Calculated properties

Q: What does DFT (PBEsol) give for SnSi₅C₃Ge₃ [Pmm2]?
A: The D(E) averaged from about 0.4 eV below to about 0.4 eV above E_F is 0.137 states/eV per atom.

Q: What does LDA+U give for a neutral magnesium vacancy defect (Vac_Mg) (site 1 of 2) in Mg₄CdZnO₆ [C2/m] (calculated in a cell of 24 atoms)?
A: The net spin magnetisation per cell is 0.001 μB and the largest on-site spin moment is 0.006 μB.

Task: estimate the r2SCAN+D3(BJ) result for a 2D sheet of Li₂PdBr₆ [P-31m] (3-layer stack).
Answer: EA 5.96 eV

Q: What does DFT (PBEsol) give for HgP₂ [Cm] (remark: doubtful: it relaxed to a cell whose proportions differ from the given one's by over 8%)?
A: The formation energy from the elements is 0.04 eV per atom.

Task: estimate the DFT (r2SCAN) result for a Ta₂S₃(110) slab [P2₁/m] (11.4 Å slab).
Answer: mean nearest-neighbour distance 2.381 angstrom, film thickness measured between the outermost atomic centers 10.70 angstrom and minimum interatomic distance 2.251 angstrom

Task: estimate the HISS result for Zr₂TaMoC₄ [R3m].
Answer: theoretical energy band gap 0.00 eV

Task: estimate the DFT (r2SCAN) result for a Ga₅Al₇(100) slab [C2/m] (6.6 Å slab) (remark: doubtful).
Answer: D(E) averaged from about 0.2 eV below to about 0.2 eV above E_F 0.448 states/eV per atom

Q: What does hybrid DFT (HSE06) give for a scandium niobate(110) slab [C2/m] (11.1 Å slab)?
A: The theoretical energy band gap is 5.07 eV.
Experimentally, bulk ScNbO4 (monoclinic wolframite-type, P2/c) has a band gap of 4.8 eV (powder, UV-vis diffuse reflectance).

Q: What does M05 give for rutile (titanium dioxide)?
A: The theoretical largest spacing between adjacent energy levels near the Fermi level is 4.223 eV and the theoretical occupied-unoccupied gap is 4.223 eV.
Experimentally, it has a band gap of 3.05 eV (rutile, crystalline).

Task: estimate the DD-RSH-CAM result for a neutral Zn interstitial in CdZnSSe [Pm] (32-atom cell).
Answer: theoretical occupied-unoccupied gap 0.883 eV

Task: estimate the MS-PBEl result for Ba₅Ag [P4/mmm].
Answer: D(E) averaged from about 0.4 eV below to about 0.4 eV above E_F 1.407 states/eV per atom

Q: What does DFT (PBEsol) give for SrCO3 [Ama2] (remark: without LO-TO splitting)?
A: The highest Γ-point phonon frequency is 1526 cm^-1.
In experiments on SrCO3 (Pnma), the highest zone-centre phonon is 1546 cm⁻¹ (298 K, Raman spectroscopy).